Simulation summary

| Formula | Space group | System | Theory | Remark | Result | experimental value |
|---|---|---|---|---|---|---|
| NiPt3Si4 | #26 | ε_biax = +1.5% in the (001) plane, all other strains zero | SevenNet-l3i5 (machine-learned potential) | - | strain energy 7.135 meV atom⁻¹; average in-plane stress (tensile positive) 5.055 GPa | - |
| InGaAsSb | #12 | 6 GPa | DFT-LDA | - | theoretical bandgap energy 0.00 eV | - |
| Pb2Ge3Si7 | #8 | - | SevenNet-l3i5 (machine-learned potential) | - | E_f 0.18 eV atom⁻¹ | - |
| AlGa4InN6 | #156 | -2% [0001] uniaxial strain | PBE0@PBE | - | theoretical direct gap Eg,dir 3.055 eV | - |
| SnIn2Ag3 | #123 | +1.5% [100] uniaxial strain | LAK | - | D(E) averaged from about 0.2 eV below to about 0.2 eV above EF 0.340 states/eV per atom | - |
| PbCoTh | #189 | - | r2SCAN meta-GGA | - | volume per atom 21.9 Å^3/atom | - |
| TiZrSrBaO6 | #25 | - | TPSS | doubtful | directional harmonic mean hole mass ⟨1/mh*⟩⁻¹ 1.270 m₀ | - |
| SnGe3S4 | #8 | - | HSE06@PBE | - | theoretical direct gap Eg,dir 1.400 eV | Ge0.75Sn0.25S (Pnma): smallest direct gap = 1.43 eV (nanostructure, diffuse reflectance) |